Calculated properties

| Formula | Space group | System | Functional | Remark | Result | experiment |
|---|---|---|---|---|---|---|
| LuMnRuGe2 | I-4m2 | - | r2SCAN meta-GGA | - | volume per atom 17 Å³/atom | - |
| MoCu3 | Fm-3m | - | TM | - | mean density of states in a window of roughly ±0.2 eV centred on EF 0.738 states/eV per atom; mean Fermi velocity ⟨vF⟩ 2.677 10⁵ m/s | - |
| W5MoN6 | P3m1 | -2% biaxial strain in the (0001) plane | WC | - | calculated band gap 0.0 eV | - |
| Sr2PbB3P3O15 | C2 | - | HSE06+BSE | - | binding energy E_bind of the lowest momentum-direct exciton 1.190 eV; E_opt (first bright exciton) 5.824 eV; BSE refractive index at 589 nm 1.798 | - |
| RbLiSe | P4/nmm | - | PET-OMat-S+D3(BJ) (machine-learned potential) | - | wavenumber of the lowest-lying optical phonon at the Brillouin zone centre (negative if imaginary) 70.92 cm^-1 | - |
| Ti2Nb2CrN5 | R-3m | R-3m ordering, 29% unlike pairs | HSE06 hybrid DFT | - | maximum spin magnetic moment on a single atom 2.427 μ_B | - |
| B20 MnGe | - | - | DFT (PBEsol) | - | mean density of states in a window of roughly ±0.2 eV centred on EF 0.676 states/eV per atom; spin polarization near EF 9.25 %; maximum spin magnetic moment on a single atom 1.992 μ_B | ordered moment = 1.83 μB (B20 cubic, for Mn, 10 K, neutron powder diffraction) |
| PtRu8 | I4/mmm | - | DFT (PBEsol) | - | stiffness matrix element C33 538.2 GPa; stiffness matrix element C44 264.6 GPa; Poisson's ratio νH in the Hill approximation 0.241; aggregate compressional wave velocity VP 6.710 km/s; vt (polycrystal) 3.917 km/s; Debye temperature from elastic wave velocities 542.7 K | - |
| La2Ni3ZnSb4 | P-4m2 | - | OFR2 | doubtful: it includes the strain energy of another functional's geometry | enthalpy of formation -0.7 eV atom⁻¹ | - |
| ordered HgSe0.75S0.25 | Cc | - | HSE12 | doubtful: it includes the strain energy of another functional's geometry | energy per atom referenced to the Pm atomic arrangement 0.899 meV atom⁻¹ | - |
| Hf3B2N | P-3m1 | +1.2% uniaxial deformation along [0001] | r2SCAN+SOC | - | mean density of states in a window of roughly ±0.2 eV centred on EF 0.280 states/eV per atom | - |
| Mo5V3 | Cmmm | - | r2SCAN meta-GGA | - | mean density of states in a window of roughly ±0.2 eV centred on EF 0.483 states/eV per atom | - |